First-principles data

* SrSeO4 [P21/c], on the r2SCAN structure: G0W0 from r2SCAN, plus r2SCAN's shift by spin-orbit coupling computed lowest direct bandgap 7.42 eV
* ferroelectric LiTaO3 [R3c], on the r2SCAN structure: G0W0 from r2SCAN, plus r2SCAN's shift by spin-orbit coupling computed lowest direct bandgap 5.80 eV [experimental value: smallest direct gap = 4.9 eV (298 K)]
* Tl2Hg3Se4 [#15]: r2SCAN0 computed lowest direct bandgap 3.07 eV [experimental value: optical gap = 1.57 eV (at an unstated temperature)]
* Na2ZnGe2Se6 [#140]: HSEsol computed lowest direct bandgap 2.44 eV
* orthorhombic BaZn2As2: rVV10 computed lowest direct bandgap 0.25 eV
* zinc-blende GaAs [#216], on the r2SCAN structure: G0W0 from HSE06 computed lowest direct bandgap 1.66 eV [experimental value: band gap = 1.35 eV (direct)]
* Fe2B2O5 [#2]: revPBE+D3 (remark: D3 may have made this false) computed lowest direct bandgap 0.49 eV [experimental value: band gap = 3.6 eV (absorption edge from diffuse reflectance)]
* NaB15 [#74]: HSE06+D3 computed lowest direct bandgap 0.45 eV